Ga3Al2N5 [I-4m2] / PBE / V/N: 11 Å³ per atom
Y₂PCl₃ [P4/mmm, No. 123], biaxially strained by -3% in the (100) plane / PBE / V/N: 26 Å³ per atom
WCuSr₂O₆ [Fm3̄m, No. 225] / LDA / V/N: 12 Å³ per atom [lab value: WCuSr2O6 (I4/m): volume 12.40 Å³/atom (diffraction)]
Zn₃MgO₄ [P3m1, No. 156] / PBEsol / V/N: 12 Å³ per atom
HfZrBa₂O₆ [Fm3̄m, No. 225] / MACE-MPA-0 (machine-learned potential) / V/N: 15 Å³ per atom
NiCoGe₂ [Pmc2₁, No. 26], biaxially strained by +0.75% in the (100) plane / PBE / V/N: 14 Å³ per atom
CoLa₂O₄ [I4/mmm, No. 139], biaxially strained by +1.2% in the (001) plane / PBEsol / V/N: 13 Å³ per atom [lab value: unstrained CoLa2O4 (Cmce): volume 13.50 Å³/atom (diffraction)]
CoNiSi4 [R-3m] / GFN1-xTB (tight binding) / V/N: 14 Å³ per atom
ZrHf4N5 [Immm] / PET-OMAD-S (machine-learned potential) / V/N: 11 Å³ per atom
AlYN₂ [R3̄m, No. 166] / PW91 / V/N: 12 Å³ per atom
Ta3Mo2CrN6 [P3m1], +1% biaxial strain in the (0001) plane / MACE-MPA-0 (machine-learned potential) / V/N: 10 Å³ per atom
Sn₃Si₅ [P4̄3m, No. 215], -2.4% axial strain in the [111] direction / MACE-MPA-0 (machine-learned potential) / V/N: 25 Å³ per atom
B₂NAs [P4̄m2, No. 115] / rSCAN / V/N: 10 Å³ per atom
Ni2GeSi [Pm] / PET-OMat-S (machine-learned potential) / V/N: 12 Å³ per atom
Sn3S5Se [P3m1], +3% uniaxial strain along [0001] / r2SCAN+D3(BJ) / V/N: 24 Å³ per atom
InB₂AlN₄ [P4̄m2, No. 115] / PBE / V/N: 9 Å³ per atom
spinel MgSc2Se4 [Fd-3m] / PBE / V/N: 25 Å³ per atom
NiIr₂TaSi₄ [Pm, No. 6] / PBE / V/N: 14 Å³ per atom
SiC [P3m1], +1.5% biaxial strain in the (0001) plane / PET-OMat-S (machine-learned potential) / V/N: 11 Å³ per atom [lab value: unstrained SiC (R3m): volume 10.36 Å³/atom (diffraction)]
B2 AuZn [Pm-3m] / PBE+D4 / V/N: 16 Å³ per atom [lab value: volume 16.23 Å³/atom (diffraction)]
Hg₃Sb₂P₄ [P4̄3m, No. 215] / PBEsol / V/N: 26 Å³ per atom
C [Fd3̄m, No. 227], biaxially strained by +2.4% in the (001) plane / PBE / V/N: 6 Å³ per atom [lab value: unstrained C (Fd-3m): volume 5.67 Å³/atom (283 K, diffraction)]
cubic TlCsCl₃ [Fm3̄m, No. 225], +3% axial strain in the [111] direction / SevenNet-0 (machine-learned potential) / V/N: 36 Å³ per atom
AlNb₆Sb [Pm3̄, No. 200], +1.5% axial strain in the [111] direction / PBE / V/N: 18 Å³ per atom
RuWO₄ [Cmmm, No. 65] / PBE / V/N: 11 Å³ per atom
SnSiO₄ [Cmmm, No. 65], +0.5% axial strain in the [100] direction / LDA / V/N: 10 Å³ per atom
fcc Ir [Fm-3m] / LDA (remark: doubtful) / V/N: 14 Å³ per atom [lab value: volume 14.15 Å³/atom (diffraction)]
MnBaSb₂ [I4/mmm, No. 139] / PBEsol / V/N: 29 Å³ per atom [lab value: volume 31.22 Å³/atom (diffraction)]
AlScN₂ [P6̄m2, No. 187] / MACE-MPA-0 (machine-learned potential) / V/N: 12 Å³ per atom
Cu3AsSe4 [I-42m], +3% uniaxial strain along [100] / PBE / V/N: 22 Å³ per atom
hexagonal Ti₅Si₃ / MACE-MPA-0 (machine-learned potential) / V/N: 15 Å³ per atom [lab value: volume 15.57 Å³/atom (diffraction)]
SnNbSe₄ [P2/m, No. 10] / PBE+D3(BJ) / V/N: 24 Å³ per atom